Calculated properties

Task: estimate the MACE-MPA-0 (machine-learned potential) result for orthorhombic GePd₂Si (space group Pmc2₁).
Answer: shear modulus (VRH average) 49.78 GPa and Hill Young's modulus E_H 131.6 GPa

Task: estimate the DFT-PBE result for monoclinic Co₄HfSi₄Zr (space group C2/m) (+1% biaxial strain in the (100) plane).
Answer: a 10.28 Å, lattice parameter b 3.772 Å, c-axis lattice parameter 7.545 Å, theoretical density 7.541 g/cc, average nearest-neighbor distance 2.376 Å and minimum first-shell coordination distance d_min of Si 2.241 Å

Q: What does DFT-PBEsol give for an isolated sheet of BiBr₆Sb?
A: The ionization potential (IP) is 6.7 eV.

Q: What does SCAN give for InGaAlP3 (space group Pmm2) (remark: doubtful: it includes the strain energy of another functional's geometry)?
A: The heat of formation is -0.5 eV atom⁻¹.

Q: What does DFT (r2SCAN) give for monoclinic CoMo₂S₄ (space group C2/m)?
A: The average DOS within approximately ±0.2 eV of the Fermi level is 0.418 states/eV per atom.

Task: estimate the DFT (r2SCAN) result for h-BN (space group P63/mmc).
Answer: CBM effective mass 0.54 m₀

Task: estimate the PBE+D3(BJ) result for monoclinic MoSeS (molybdenum sulfoselenide) (space group C2/m).
Answer: computed energy gap 0.8 eV
Experimentally, MoSeS (P3m1) has a band gap of 1.96 eV (film, 1 layer, 13 K, scanning tunnelling spectroscopy).

Q: What does DFT-PBE give for tetragonal AuMn₂Ni (space group P4/mmm)?
A: The theoretical density is 10.49 g/cc, the average nearest-neighbor distance is 2.611 Å, the a is 2.947 Å, the c-axis lattice parameter is 6.664 Å and the average Au-site bond length (12 nearest neighbors) is 2.847 Å.